DFT results

Task: estimate the LDA result for a neutral Cu interstitial in HfZrO4 [P-4m2] (24-atom cell, from the pure elements) (remark: doubtful: it includes the strain energy of another functional's geometry).
Answer: energy of formation 5.4 eV

In the lab, the (100) surface of Ga2O3 (C2/m) shows an electron affinity of 4 eV (single crystal, (100) face, photoemission spectroscopy).
Q: What does PW91 give for the (100) surface of β-Ga2O3 [C2/m] (17.9 Å film)?
A: The CBM depth below vacuum is 4.8 eV.

Task: estimate the r²SCAN+rVV10 result for the (11-20) Al4As2InP3 surface [R3m] (8.0 Å film) (remark: doubtful: it includes the strain energy of another functional's geometry).
Answer: surface energy σ 1.0 J m⁻²

Task: estimate the rVV10 result for S2Se2SnW [P3m1].
Answer: a 3.495 Å, c-axis length 12.68 Å, mass density 6.496 g/cm^3, average nearest-neighbor distance 2.594 Å and avg. distance from Se to its 3 NNs 2.686 Å

Q: What does RPBE give for Sr2HfSnO6 [I4/m] (remark: doubtful: it includes the strain energy of another functional's geometry)?
A: The E_form is -2.6 eV/atom.

Q: What does revPBE give for the (110) CsCl-type MnV surface (9.9 Å film) (remark: doubtful)?
A: The vacuum work function is 4.6 eV.

Task: estimate the r²SCAN+rVV10 result for tin on the platinum site in HfPtSe4 [P-3m1] (1 in 4) (remark: doubtful: the average over energy may be far from the value at the Fermi level itself, and can even change the other way).
Answer: density of states within about 0.4 eV of the Fermi energy 0.048 states/eV per atom

As measured, CdSe (P63mc) has an ionisation energy of 6.65 eV.
Task: estimate the optB88-vdW result for the (10-10) wurtzite CdSe surface [P6_3mc] (11.2 Å film).
Answer: ionization energy 5.9 eV

Q: What does WC give for the (11-20) AlBSb2 surface [R3m] (8.0 Å film)?
A: The ionization energy is 4.8 eV.

Q: What does r²SCAN+D4 give for In2AlGaSb4 [R3m]?
A: The computed gap between the highest occupied and lowest unoccupied levels is 0.000 eV.

Q: What does GGA-PBEsol give for the (11-20) N2SiZn surface [P3m1] (10.7 Å film) (remark: doubtful: it includes the strain energy of another functional's geometry)?
A: The surface energy σ is 1.3 J m⁻².

Q: What does GGA-PBE give for a neutral magnesium antisite on the gold site in AuCu3Mg2 [R-3m] (under -0.75% of biaxial strain in the (0001) plane ({111} on the underlying cubic axes), 24-atom cell)?
A: The density of states within about 0.4 eV of the Fermi energy is 0.377 states/eV per atom.

Task: estimate the vdW-DF result for a sheet of SnPtS4 [C2/m] (1 layer).
Answer: average electron effective mass 0.60 m₀

Task: estimate the RPBE result for the (001) Al2CoRu surface [P2_1] (4.7 Å film).
Answer: vacuum work function 4.2 eV

In the lab, O2Zr (phase not stated) shows a formation enthalpy of -1100.6 kJ/mol (298 K).
Q: What does LDA give for O2Zr [Pca2_1] (remark: doubtful: it includes the strain energy of another functional's geometry)?
A: The E_form is -3.9 eV/atom.

Q: What does MACE-MPA-0+D3(BJ) (machine-learned potential) give for Br2Cl2Zr [P2]?
A: The enthalpy of mixing ΔH_mix from the P2/c end members ZrCl4 and ZrBr4 is -0.962 meV per atom.

Q: What does PBE+D3(BJ) give for arsenic on the oxygen site (next to 2 Si) in GeO8Si3 [P-4] (1 in 16)?
A: The cell spin magnetic moment is 1.001 Bohr magnetons and the largest local magnetic moment (spin contribution) is 0.394 Bohr magnetons.

Task: estimate the LDA result for the (100) GeO4Sn surface [Cmmm] (12.9 Å film).
Answer: CBM depth below vacuum 7.5 eV

Task: estimate the r²SCAN result for the (10-11) BaCd2P2 surface [P-3m1] (10.3 Å film).
Answer: ionization energy 3.8 eV

Task: estimate the GGA-PBE result for CN2Nb2Ti [P-3m1].
Answer: density of states within about 0.2 eV of the Fermi energy 0.434 states/eV per atom

Q: What does r²SCAN give for a neutral zirconium antisite on the niobium site in CNNbZr [R3m] (28-atom cell, from the pure elements)?
A: The energy of formation is -1.1 eV.

Task: estimate the r²SCAN result for AsGaIn2Sb2 [P3m1].
Answer: volume 31 Å³ per atom

Task: estimate the PBE+D3(BJ) result for a sheet of BiGaCS [R3m] (1 layer).
Answer: cleavage energy 0.3 J m⁻²

Task: estimate the vdW-DF2 result for the (10-10) surface of RhCo [P63/mmc] (4.5 Å film).
Answer: vacuum work function 5.1 eV